First-principles data

A neutral O interstitial in HfZr2C2N in P3m1 (24-atom cell, from the pure elements) was studied in r2SCAN, where its formation energy equals -0.24 eV. Experiment gives bulk HfGe2 (Cmcm) a band gap of 0 eV (a metal, no gap). Within PBEsol, hafnium digermanide(0001) in P6₂22 (film 7.0 angstroms in thickness) is found to have a theoretical bandgap of 0.00 eV. Within PET-MAD-S 1.6 (machine-learned potential), IrRh₅Al₈ in P2/m is found to have an average volume per atom of 14.7 A^3/atom. Within TM, Cu3Au-type Pt₃In(111) (film 4.6 angstroms in thickness) (remark: doubtful) is found to have a D(E) averaged from about 0.2 eV below to about 0.2 eV above EF of 1.041 states/eV per atom. Mg₄RhCu(100) in I422 (film 12.6 angstroms in thickness) was studied in WC, where its work function equals 3.00 eV. A neutral Mo-on-Zr antisite (Mo_{Zr}) in Zr₂MoRh in Fm3̄m (pure-element reservoirs, 32-atom supercell) was studied in LAK (remark: doubtful: it includes the strain energy of another functional's geometry), where its formation energy equals 0.26 eV. Within LDA, Pt4Ni in I4/m (remark: doubtful: it includes the strain energy of another functional's geometry) is found to have an E_form of 0.01 eV atom⁻¹. TiNiAl₂ in P3m1 was studied in OFR2, where its D(E) averaged from about 0.4 eV below to about 0.4 eV above EF equals 0.666 states/eV per atom. Ni substituting for Pd in BaPd2Al9 in P6/mmm (1 in 4) was studied in r2SCAN, where its D(E) averaged from about 0.4 eV below to about 0.4 eV above EF equals 0.326 states/eV per atom. Y₃RhPd₂InSn₂(010) in Amm2 (film 13.3 angstroms in thickness) was studied in PBEsol, where its surface energy γ equals 1.43 J m-2. Within PBEsol, Ag₃SiTe₄(100) in I4̄2m (film 6.2 angstroms in thickness) is found to have a D(E) averaged from about 0.2 eV below to about 0.2 eV above EF of 0.616 states/eV per atom. Ti at the Nb position (Ti_{Nb}) in Nb₆MoRu in Pm3̄ (1 out of 24) was studied in r2SCAN+SOC, where its D(E) averaged from about 0.4 eV below to about 0.4 eV above EF equals 0.966 states/eV per atom. The (110) surface of Ti5TaCo4 in P4/mmm (6.3 Å film) was studied in PBEsol, where its work function equals 4.21 eV. A neutral In-on-Pd antisite (site 4 of 4) in Mg2Pd9In in P4/mmm (24-atom cell, from the pure elements) was studied in LDA (remark: doubtful: it includes the strain energy of another functional's geometry), where its formation energy equals -1.24 eV. 1T-chromium disulfide was studied in r2SCAN+D3(BJ), where its average volume per atom equals 16.1 A^3/atom. Within PET-MAD-S 1.6 (machine-learned potential), neutral interstitial Li (Liᵢ) in Li₂SrSnSe₄ in I4̄2m (pure-element reservoirs, 32-atom supercell) is found to have a formation energy of -0.84 eV. In the lab, CeRuSiH (P4/nmm) shows an ordered moment of 1.68 μB (for Ce, 1.5 K, neutron powder diffraction). CeRuSiH in P4/nmm was studied in PBEsol, where its D(E) averaged from about 0.4 eV below to about 0.4 eV above EF equals 1.736 states/eV per atom, its spin polarization near the Fermi level equals 30.93 % and its largest on-site spin moment equals 0.331 μB. Hf₂MoIn in P4/mmm was studied in PBEsol, where its average volume per atom equals 19.4 A^3/atom. MoIr₃Al₂ in P4/mmm was studied in MACE-MPA-0 (machine-learned potential) (remark: without LO-TO splitting), where its top zone-centre optical mode equals 356 cm⁻¹. Within HSE12, Te at the Se position (Te_{Se}) in a sheet of Th₂S₂SeH₂ (1 out of 4) is found to have a theoretical largest energy gap near the Fermi level of 4.006 eV and a theoretical energy of the lowest unoccupied state relative to the highest occupied state of 4.006 eV. Ti at the Sc position (Ti_{Sc}) in Sc₄Zr in C2/m (1 out of 24) was studied in AM05, where its D(E) averaged from about 0.4 eV below to about 0.4 eV above EF equals 1.575 states/eV per atom. Within HLE16, the (111) facet of cesium hexachlorocerate(IV) in Fm3̄m (film 6.1 angstroms in thickness) is found to have a VBM depth below vacuum of 8.64 eV. Experimentally, SrTe (Fm-3m) has an electron affinity of 2.4 eV (temperature dependence of conductivity and thermionic emission). strontium telluride(101̄0) in P6₃/mmc (film 11.9 angstroms in thickness) was studied in HISS+SOC, where its CBM depth below vacuum equals 2.98 eV. Ba₄SnTe₃S₁₂ in Pm was studied in HSE06 (remark: doubtful: it includes the strain energy of another functional's geometry), where its ΔE_mix vs. Pnma BaTeS₃ and Pnma BaSnS₃ equals 42.81 meV per atom.